Computed values

crystal & space group & theory & average volume per atom [Å³ per atom] & experiment \\
\hline
rock-salt NbC & Fm-3m & AM05 & 11 & volume = 11.16 Å³/atom (diffraction) \\